formula  symmetry  experiment  method  remark  result
lithium chromium fluoride (LiCrF₄)  Cmmm  -  HSE06  -  ΔH_f -3.06 eV atom⁻¹
SmSF  P4/nmm  band gap 2.53 eV (optical absorption edge)  HSE06  4f levels left out  calculated direct band gap 2.06 eV
Cs2SnTe5  I4/mcm  -  r²SCAN  -  average volume per atom 41.4 Å^3/atom
AgSeF5  P4  -  r²SCAN  -  maximum eigenvalue of the hole effective-mass tensor 40 m_e; energy separation between the highest and second-highest valence bands at the VBM k-point 1.15 eV; smallest splitting between the lowest and next conduction bands near the conduction band minimum 0.95 eV; minimum splitting between the top two valence bands near the VBM 1.06 eV; ⟨m_h*⟩ parallel to the layers (r²SCAN) 0.82 m_e
magnesium indium bromide (MgInBr₃)  Cmcm  MgInBr3 (Pnma): volume 28.69 Å³/atom (diffraction)  r²SCAN+rVV10  -  average volume per atom 28.1 Å^3/atom
lutetium copper sulfide (LuCuS₂)  Pnma  -  r²SCAN  -  wave-like tunneling fraction of the lattice thermal conductivity at 300 K from the Boltzmann transport equation with r2SCAN 9 %; κ_L,max/κ_L,min (r2SCAN, 300 K) 1.4; lattice thermal conductivity along the least conductive direction at 300 K (r2SCAN) 1.77 W/(m K); r2SCAN average phonon linewidth-to-frequency ratio at 300 K 4.7 %; LTC in the direction of easiest heat flow at 300 K from the phonon Boltzmann equation at the r2SCAN level 2.46 W/(m K); mean free path above which phonons carry half of the heat at 300 K (Boltzmann transport, r²SCAN) 38.3 nm
BaPbSn2O6  Imm2  -  an optimally tuned hybrid (PBE-based, with a spin-orbit correction)  -  offset of the lowest direct gap above the band gap, calculated with the optimally tuned hybrid 0.36 eV
Ca-In-Al compound CaInAl  Pnma  -  r²SCAN, for the best-conducting or the mean polarisation  -  lowest plasmon resonance energy (max-conductivity or avg. polarization) 12.11 eV